Calculated properties

In the lab, AuIn (phase not stated) shows a formation enthalpy of -10.8 kcal/mol, or -0.234 eV/atom (298.15 K). At the PBE level, AuIn [Pm-3m] (remark: doubtful: it includes the strain energy of another functional's geometry) shows a ΔEf of -0.08 eV/atom.
According to r2SCAN+rVV10, Pb2SnTiO6 [Pmm2] (remark: doubtful) has a directionally averaged hole effective mass (harmonic mean) of 0.691 m₀.
According to HSE06@PBE, perovskite potassium magnesium fluoride has a theoretical electronic band gap of 9.57 eV.
At the PBE+D3(BJ) level, NbReS2Te2 [P-6m2] shows a V/N of 21.1 A^3/atom.
At the HSE06@PBE level, GeSi5 [Imm2] (+2% uniaxial strain along [001]) shows a theoretical electronic band gap of 0.98 eV.
At the rSCAN level, Ti2NbN3 [P-3m1] shows a D(E) averaged from about 0.2 eV below to about 0.2 eV above EF of 0.432 states/eV per atom.
At the PBEsol level, TlLaTa2O7 [P4/mmm] shows an electron effective mass of 0.50 m₀.
At the HSE06@PBE level, NaCl-type lithium hydride (-1% biaxial strain in the (111) plane) shows a theoretical electronic band gap of 3.96 eV.
According to LDA, BaCaFeH6 [F-43m] has an electron effective mass of 1.27 m₀.
In experiments on unstrained Mo (Im-3m), the volume is 15.59 Å³/atom (diffraction). According to PBEsol, bcc molybdenum (+1.6% biaxial strain in the (001) plane) has a V/N of 15.6 A^3/atom.
According to WC, MgCdZnO3 [Cmc21] (remark: doubtful: it includes the strain energy of another functional's geometry) has a ΔEf of -1.78 eV/atom.
According to LDA, ordered Ba0.5Sr0.5Zr0.5Ti0.5O3 [Pmm2] has a crystal density of 5.853 g cm⁻³, an average nearest-neighbor distance of 2.092 Å, a lattice parameter a of 5.642 Å, a cell parameter along the b axis of 5.650 Å, a c lattice constant of 4.095 Å and a mean bond length between the Zr site and its 6 nearest neighbours of 2.060 Å.